Simulation summary

Within DFT-PBEsol, a freestanding sheet of BiSbTe₃ (ε_biax = +2% in plane) is found to have an ionization energy of 5.28 eV.

WCoCuAl in Pmm2 was studied in DFT-PBEsol, where its volume equals 12.5 Å³/atom.

NaLaPb₂O₆ in Amm2 was studied in vdW-DF-cx, where its formation energy equals -1.73 eV/atom.

Within PET-OMat-S (machine-learned potential), As3Se2S in P-3m1 (at 15 GPa) is found to have a volume of 17.7 Å³/atom.

Within DFT (LDA), rock-salt TiC in Fm-3m is found to have a bulk modulus of 291 GPa. Experiment gives it a bulk modulus of 242 GPa (rock-salt).

Within RPBE, WC-type niobium nitride in P6̄m2 (biaxially strained by -3% in the (0001) plane) is found to have a density of states within about 0.2 eV of the Fermi level of 0.091 states/eV per atom, an energy relative to the unstrained cell of 47.26 meV/atom and a mean in-plane stress, positive in tension of -23.87 GPa.

Pd2GeIn in C222 (at 2.5 GPa) was studied in SCAN, where its density of states within about 0.2 eV of the Fermi level equals 0.467 states/eV per atom and its mean Fermi velocity equals 6.015 10⁵ m/s.

Within DFT-PBEsol, B₄As₃Sb in Cm (biaxially strained by -1% in the (001) plane) (remark: doubtful) is found to have a static dielectric constant of 10.6.

Within PET-OMat-S (machine-learned potential), Na₂MgSn in P6₃/mmc (biaxially strained by -1.5% in the (0001) plane) is found to have an energy relative to the unstrained cell of 3.100 meV/atom and a mean in-plane stress, positive in tension of -1.226 GPa.

C54-titanium disilicide was studied in DFT-PBEsol, where its lattice constant a equals 4.757 Å, its lattice constant b equals 8.169 Å, its lattice constant c equals 8.510 Å, its density equals 4.179 g/cm³, its mean distance to the nearest neighbour equals 2.524 Å and its shortest distance from Si to its first shell of neighbours equals 2.517 Å. Measurements on TiSi2 (Fddd) find a = 4.8, b = 8.268, c = 8.552 Å (diffraction, on the paper's own axes) and a density of 4.1 g/cm³.

Within revPBE, LaLuAl2O6 in R32 (remark: doubtful) is found to have a hole mass (harmonic mean over directions) of 0.955 m_e.

Within PBE0, ordered Mg₀.₃₇₅Zn₀.₆₂₅O in Pm (Pm ordering, 46% unlike pairs) is found to have a theoretical smallest direct gap of 4.074 eV.

Within PET-OMAD-S (machine-learned potential), Cs2Pb2Cl5Br in Cmmm is found to have a volume of 36.4 Å³/atom.

Within optB88-vdW, NbMo₂WS₈ in Imm2 is found to have a volume of 18.8 Å³/atom.

Within optB88-vdW, Al₇As₄Sb₃ in R3m is found to have a mean electron effective mass of 0.09 m_e.

Within DFT-PBE, Mn₆Pt₅Ni in Pmmm is found to have a density of states within about 0.4 eV of the Fermi level of 0.539 states/eV per atom, a spin polarisation near the Fermi level of -12.90 % and a largest spin moment on one atom of 3.845 μB.

ordered Hf₀.₅Ti₀.₅O₂ in P4̄m2 was studied in DFT-PBE, where its lattice constant a equals 3.510 Å, its lattice constant c equals 5.232 Å, its density equals 7.478 g/cm³ and its mean distance to the nearest neighbour equals 1.994 Å. As measured, Hf0.5Ti0.5O2 (Pbcn) has a density of 7.21 g/cm³.

Within DFT-PBE, Mg₂SnSiO₆ in R3 is found to have a formation energy of -2.37 eV/atom.

Within GW (G₀W₀@PBE), lead bromide in P6₃mc is found to have a theoretical smallest direct gap of 3.706 eV. As measured, PbBr2 (Pnma) has a band gap of 4.1 eV (8 K, two-photon excitation spectroscopy).

Within DFT-PBEsol, neodymium(III) sulfide in P3̄m1 is found to have a net magnetic moment of 1.20 μB/atom.

Within GFN1-xTB (tight binding), Ga4N3P in Amm2 is found to have a volume of 15.4 Å³/atom.

lithium bromide in P6₃/mmc (biaxially strained by -1% in the (101̄0) plane) was studied in PBE+SOC, where its volume equals 20.9 Å³/atom. As measured, unstrained LiBr (Fm-3m) has a volume of 20.81 Å³/atom (diffraction).

Within DFT-PBEsol, Ti₄V₄CN₇ in Amm2 is found to have a formation energy of -1.40 eV/atom.

Within DFT (r2SCAN), indium(I) iodide in Cmcm (ε = +1.6% along [010], all other strain components zero) is found to have a mean electron effective mass of 0.26 m_e.